Computed values

compound, symmetry, case, theory, remark, computed largest gap near EF [eV], computed E_LUMO − E_HOMO [eV], measured
trigonal Al₂PAs, "P3m1, No. 156", "neutral vacancy on the phosphorus sublattice (site 2 of 4), 64 atoms per supercell", r2SCAN, "doubtful: the moment doesn't fit the electron count, so bands are partly filled on this k-mesh", 0.374, 0.000, -
tetragonal La₂NbO₅, "I4/m, No. 87", "arsenic-on-oxygen substitution (next to 4 La), 1/20 substitution", WC, -, 0.335, 0.000, -
cubic LiCoC₄O₄, "P4̄3m, No. 215", "rhodium-on-cobalt substitution, 1/4 substitution", DD-RSH-CAM, -, 7.312, 7.312, -
beta-AgAlO₂, -, "lithium-on-silver substitution, 1/8 substitution", HSE06, -, 2.536, 2.536, undoped AgAlO2 (Pna21): band gap = 2.8 eV (powder)